[PET-OMAD-S (machine-learned potential)] MoNb₂ZrN₄ in P3̄m1, no. 164, +2% (112̄0) biaxial strain: volume = 11.1 Å³/atom
[LDA] Nb₅HfN₆ in C2/m, no. 12, -1.2% axial strain in the [100] direction: volume = 10.5 Å³/atom
[PET-MAD-S 1.6+D3(BJ) (machine-learned potential)] SnZnPbSe₄ in I4̄, no. 82: volume = 30.7 Å³/atom
[CHGNet 0.3.0 (machine-learned potential)] IGZO in R3m, no. 160, -3% axial strain in the [0001] direction: volume = 12.1 Å³/atom
[r²SCAN] Hf₂SrBaO₆ in P4/mmm, no. 123, -1.5% (001) biaxial strain: volume = 13.8 Å³/atom
[PET-OMAD-S (machine-learned potential)] Ga₂InScO₆ in R3, no. 146, -1% (0001) biaxial strain: volume = 10.7 Å³/atom
[MACE-MPA-0 (machine-learned potential)] Na₂H₂OTe in Pm, no. 6, -1% axial strain in the [010] direction: volume = 18.6 Å³/atom
[PET-OMat-S (machine-learned potential)] Cu₇Ni in Fm3̄m, no. 225: volume = 11.6 Å³/atom
[PBE] Sr3Ti2HfO9 in P4/mmm: volume = 12.9 Å³/atom
[SevenNet-l3i5 (machine-learned potential)] TiZrCa₂O₆ in P4/mmm, no. 123: volume = 13.2 Å³/atom
[PW91] BiRbO₃ in Pm3̄m, no. 221: volume = 16.4 Å³/atom
[r²SCAN] Hf3Nb2C5 in R-3m, at 2.5 GPa: volume = 11.8 Å³/atom
[PBEsol] MoWO₆ in P4cc, no. 103, -1% (100) biaxial strain: volume = 13.2 Å³/atom
[PBEsol] SnHfIn₂Cu₂O₈ in Imm2, no. 44: volume = 12.7 Å³/atom
[PBE+rVV10L] SnGe₄S₄Se in R3m, no. 160: volume = 21.6 Å³/atom
[PBEsol] molybdenum mononitride in P6₃/mmc, no. 194: volume = 9.8 Å³/atom; vs expt.: MoN (P63mc): volume = 10.01 Å³/atom (diffraction)
[MACE-MPA-0 (machine-learned potential)] PtNi7Si8 in Cm, +1.5% uniaxial strain along [010]: volume = 12.6 Å³/atom
[MACE-MPA-0+D3(BJ) (machine-learned potential)] gold(I) iodide in P4₂/ncm, no. 138: volume = 31.6 Å³/atom; vs expt.: volume = 32.48 Å³/atom (diffraction)
[PBEsol] Zn₄CdO₅ in Cm, no. 8, -0.8% (001) biaxial strain: volume = 12.5 Å³/atom
[r²SCAN+D3(BJ)] demicheleite-(Br) (BiSBr) in Pnma: volume = 27.5 Å³/atom; vs expt.: volume = 26.00 Å³/atom (diffraction)
[MACE-MPA-0 (machine-learned potential)] RhCo11 in Pmm2: volume = 11.3 Å³/atom
[PBEsol] Sn₅C₄Ge in R3m, no. 160, P = 5 GPa: volume = 17.1 Å³/atom
[PET-OMAD-S (machine-learned potential)] Ga₂Zr in Fddd, no. 70: volume = 17.9 Å³/atom; vs expt.: Ga2Zr (Cmmm): volume = 17.69 Å³/atom (diffraction)
[rev-vdW-DF2] TaCrS₂Se₂ in P3m1, no. 156: volume = 19.0 Å³/atom